Calculated properties

Within PET-OMAD-S (machine-learned potential), InBAsSb [No. 160] is found to have a G_H of 36.18 GPa, a Young's modulus (Voigt–Reuss–Hill average) of 92.06 GPa, a c11 of 112.6 GPa, a c12 of 39.36 GPa, a c13 of 37.69 GPa and a c33 of 158.1 GPa.

Within PET-OMat-S (machine-learned potential), rock-salt TbN is found to have a G_H of 120.4 GPa, a Young's modulus (Voigt–Reuss–Hill average) of 288.4 GPa, a c11 of 324.5 GPa, a c12 of 76.45 GPa, a c44 of 118.0 GPa and a Poisson's ratio (Hill) of 0.198.

In3P2As [No. 44] was studied in DFT (PBEsol), where its G_H equals 30.33 GPa, its Young's modulus (Voigt–Reuss–Hill average) equals 78.38 GPa, its Poisson's ratio (Hill) equals 0.292, its Vickers hardness (empirical model) equals 4.580 GPa and its longitudinal sound velocity v_l (polycrystalline) equals 4.515 km/s.

Within EAM (force field), Ni3Cu3Al2 [No. 115] is found to have a G_H of 24.64 GPa, a Young's modulus (Voigt–Reuss–Hill average) of 65.33 GPa, a c11 of 75.92 GPa, a c12 of 50.32 GPa, a c13 of 57.87 GPa and a c33 of 81.22 GPa.

Within DFT (PBEsol), CsMgF3 [No. 221] is found to have a G_H of 41.45 GPa, a Young's modulus (Voigt–Reuss–Hill average) of 104.2 GPa, a c11 of 111.7 GPa, a c12 of 51.44 GPa and a c44 of 51.32 GPa.

Within EAM (force field), TiMo [No. 221] is found to have a G_H of 85.55 GPa, a Young's modulus (Voigt–Reuss–Hill average) of 221.2 GPa, a c11 of 265.4 GPa, a c12 of 134.1 GPa, a c44 of 102.1 GPa and a Poisson's ratio (Hill) of 0.293.

Within MACE-MPA-0 (machine-learned potential), BaYAu2O5 [P4/mmm] is found to have a G_H of 26.15 GPa, a Young's modulus (Voigt–Reuss–Hill average) of 71.71 GPa, a c11 of 232.1 GPa, a c12 of 106.3 GPa, a c13 of 67.02 GPa and a c33 of 72.60 GPa.

LaBiFe2O6 [No. 123] was studied in MACE-MPA-0 (machine-learned potential), where its G_H equals 86.81 GPa, its Young's modulus (Voigt–Reuss–Hill average) equals 223.6 GPa, its Poisson's ratio (Hill) equals 0.288, its longitudinal sound velocity v_l (polycrystalline) equals 6.233 km/s, its v_t (polycrystal) equals 3.402 km/s and its elastic-constant Debye temperature T_D equals 489.4 K.

GaAlPSb [No. 25] was studied in DFT (PBEsol), where its G_H equals 37.26 GPa, its Young's modulus (Voigt–Reuss–Hill average) equals 94.13 GPa, its Poisson's ratio (Hill) equals 0.263, its Vickers hardness (empirical model) equals 5.627 GPa and its longitudinal sound velocity v_l (polycrystalline) equals 5.212 km/s.

Within MACE-MPA-0 (machine-learned potential), SnSi11 [No. 156] is found to have a G_H of 43.00 GPa, a Young's modulus (Voigt–Reuss–Hill average) of 109.4 GPa, a c11 of 136.4 GPa, a c12 of 53.68 GPa, a c13 of 39.34 GPa and a c33 of 184.3 GPa.

delafossite AgInO2 was studied in PET-MAD-S 1.6 (machine-learned potential), where its G_H equals 27.83 GPa, its Young's modulus (Voigt–Reuss–Hill average) equals 77.42 GPa, its c11 equals 170.9 GPa, its c12 equals 69.39 GPa, its c13 equals 80.82 GPa and its c33 equals 296.4 GPa.

As measured, S (Fddd) has a Young's modulus of 19.4 GPa. As measured, S (orthorhombic, Fddd) has a shear modulus of 5.3 GPa (single crystal, 298 K, isotropic average). S [No. 154] was studied in PET-MAD-S 1.6 (machine-learned potential) (remark: doubtful: it relaxed to a cell whose proportions differ from the given one's by over 8%), where its G_H equals 4.84 GPa, its Young's modulus (Voigt–Reuss–Hill average) equals 12.59 GPa, its c11 equals 7.29 GPa, its c12 equals 3.59 GPa, its c13 equals 5.77 GPa and its c33 equals 94.73 GPa.

AgCuAl [No. 156] was studied in MACE-MPA-0 (machine-learned potential), where its G_H equals 33.99 GPa, its Young's modulus (Voigt–Reuss–Hill average) equals 90.97 GPa, its c11 equals 135.2 GPa, its c12 equals 71.75 GPa, its c13 equals 63.12 GPa and its c33 equals 182.4 GPa.

Cd3ZnS3Se [Ima2] was studied in Stillinger-Weber (force field), where its G_H equals 38.39 GPa, its Young's modulus (Voigt–Reuss–Hill average) equals 96.16 GPa, its max. Γ phonon freq. (computed cell) equals 410.8 cm⁻¹ and its energy relative to the R3m ordering equals 0.586 meV per atom.

Ba2AlTaO6 [No. 123] was studied in MACE-MPA-0 (machine-learned potential), where its G_H equals 96.43 GPa, its Young's modulus (Voigt–Reuss–Hill average) equals 237.7 GPa, its c11 equals 284.6 GPa, its c12 equals 96.77 GPa, its c13 equals 100.2 GPa and its c33 equals 191.3 GPa.

In the lab, BaZrO3 (Pm-3m) shows a shear modulus of 97.2 GPa (polycrystal, 96% dense, 298 K) and a Young's modulus of 240.5 GPa (polycrystal, 96% dense, 298 K). Within DFT-LDA, cubic perovskite BaZrO3 (starting from the Amm2 structure) is found to have a G_H of 103.9 GPa, a Young's modulus (Voigt–Reuss–Hill average) of 260.2 GPa, a c11 of 349.6 GPa, a c12 of 87.95 GPa and a c44 of 88.97 GPa.

CuPt-ordered AlGaAs2 [No. 160] was studied in DFT (PBE), where its G_H equals 40.15 GPa and its Young's modulus (Voigt–Reuss–Hill average) equals 99.64 GPa.

Experiment gives GaAs (F-43m) a shear modulus of 46.6 GPa, a Young's modulus of 119 GPa (single crystal), a C11 of 118.8 GPa (zinc blende), a C12 of 53.8 GPa (cubic, single crystal) and a C44 of 59.44 GPa (zincblende, single crystal, 298 K, adiabatic). zinc-blende GaAs [No. 216] was studied in DFT (PBE), where its G_H equals 40.52 GPa, its Young's modulus (Voigt–Reuss–Hill average) equals 99.55 GPa, its c11 equals 99.54 GPa, its c12 equals 41.93 GPa and its c44 equals 50.92 GPa.

Within MACE-MPA-0 (machine-learned potential), Ni3Al4 [No. 8] is found to have a G_H of 51.13 GPa, a Young's modulus (Voigt–Reuss–Hill average) of 132.8 GPa, a Poisson's ratio (Hill) of 0.299, a longitudinal sound velocity v_l (polycrystalline) of 5.880 km/s, a v_t (polycrystal) of 3.148 km/s and an elastic-constant Debye temperature T_D of 444.5 K.

LaB12Ge [No. 123] was studied in MACE-MPA-0 (machine-learned potential), where its G_H equals 46.78 GPa, its Young's modulus (Voigt–Reuss–Hill average) equals 129.7 GPa, its c11 equals 364.9 GPa, its c12 equals 105.8 GPa, its c13 equals 99.83 GPa and its c33 equals 365.5 GPa.

GeSiC2 [P3m1] was studied in MACE-MPA-0 (machine-learned potential), where its G_H equals 127.2 GPa, its Young's modulus (Voigt–Reuss–Hill average) equals 310.0 GPa, its c11 equals 370.2 GPa, its c12 equals 109.1 GPa, its c13 equals 60.42 GPa and its c33 equals 451.7 GPa.

In the lab, CdTe (F-43m) shows a shear modulus of 14.2 GPa and a Young's modulus of 38 GPa (polycrystal, 298 K). Within r²SCAN+D3(BJ), wurtzite CdTe [P63mc] is found to have a G_H of 13.40 GPa, a Young's modulus (Voigt–Reuss–Hill average) of 36.34 GPa, a c11 of 60.92 GPa, a c12 of 35.51 GPa and a c13 of 28.74 GPa.

Within PET-OMat-S (machine-learned potential), Co3Au3O8 [No. 155] is found to have a G_H of 26.70 GPa, a Young's modulus (Voigt–Reuss–Hill average) of 74.35 GPa, a c11 of 146.4 GPa, a c12 of 85.38 GPa, a c13 of 106.1 GPa and a c33 of 155.8 GPa.

Within MACE-MPA-0 (machine-learned potential), Sr2ZrNbO6 [No. 123] is found to have a G_H of 77.58 GPa, a Young's modulus (Voigt–Reuss–Hill average) of 200.1 GPa, a c11 of 316.3 GPa, a c12 of 81.00 GPa, a c13 of 81.96 GPa and a c33 of 306.5 GPa.